Computed values

BaMn2O4 [P21/m] by r²SCAN+U → energy of formation -2.4 eV/atom
corundum-type rhodium(III) oxide by r²SCAN → energy of formation -0.9 eV/atom; vs experiment: Rh2O3 (phase not stated): formation enthalpy -383 kJ/mol, or -0.7939 eV/atom (298 K)
Ni2MnGa [I4/mmm] by r²SCAN → energy of formation -0.4 eV/atom; vs experiment: Ni2MnGa (Fm-3m): formation enthalpy -119.2 kJ/mol (298 K, direct reaction calorimetry)
CuFeO3 [R-3] by HSE → energy of formation -1.0 eV/atom
L10 FeNi by r²SCAN → energy of formation -0.1 eV/atom
Ba2SrPd [Immm] by r²SCAN → energy of formation -0.4 eV/atom
NaPd3H2 [Cmmm] by LDA → energy of formation -0.3 eV/atom
Bi6NbO12 [R-3] by r²SCAN → energy of formation -1.5 eV/atom